With PET-OMAD-S (machine-learned potential), we obtain for SiGe in P4_322, no. 95 an average volume per atom of 21.2 Å3/atom. With HSE, we obtain for Ag2FeSnS4 in Fmm2 an average volume per atom of 23.4 Å3/atom. As measured, Ag2FeSnS4 (I-42m) has a volume of 22.57 Å³/atom (diffraction). Calculations on TaNbGaB in Cm, no. 8 with GGA-PBEsol yield an average volume per atom of 14.7 Å3/atom. With PET-OMat-S+D3(BJ) (machine-learned potential), we obtain for CsHgInBr6 in P312 an average volume per atom of 39.2 Å3/atom. With r2SCAN+D4, we obtain for AuSb in Cmcm, no. 63 an average volume per atom of 24.3 Å3/atom. Calculations on Ba2IBr3 in P-4m2, no. 115 with rVV10 yield an average volume per atom of 40.6 Å3/atom. Calculations on CuTiSn in P6_3mc, no. 186 with r2SCAN-L yield an average volume per atom of 17.0 Å3/atom. Calculations on ZnGa2O4 (zinc gallium oxide) in Cmcm, no. 63 with r2SCAN+D3(BJ)-ATM yield an average volume per atom of 9.4 Å3/atom. Calculations on Ti2Co3NiAl6 in I4mm, no. 107 (under 1.5 GPa) with OFR2 yield an average volume per atom of 12.7 Å3/atom. Calculations on In2AlN3 in P3m1, no. 156 (-1.5% [0001] uniaxial strain) with AM05 yield an average volume per atom of 13.7 Å3/atom. Calculations on TiMoSSe3 in P3m1, no. 156 (biaxial ε∥ = +1.6%, (0001) plane) with rVV10 yield an average volume per atom of 21.7 Å3/atom. With r²SCAN, we obtain for CrWCu8 in P2/m an average volume per atom of 12.0 Å3/atom. With GGA-PBEsol, we obtain for RbGaBr3 in C2/m an average volume per atom of 36.0 Å3/atom. With r²SCAN, we obtain for In5AlP6 in P3m1, no. 156 an average volume per atom of 24.8 Å3/atom. Calculations on RbCl3 in R-3m with GGA-PBEsol yield an average volume per atom of 42.6 Å3/atom. Calculations on Ti2ZnAl in P4/mmm, no. 123 with rMS-RPBEl yield an average volume per atom of 15.8 Å3/atom.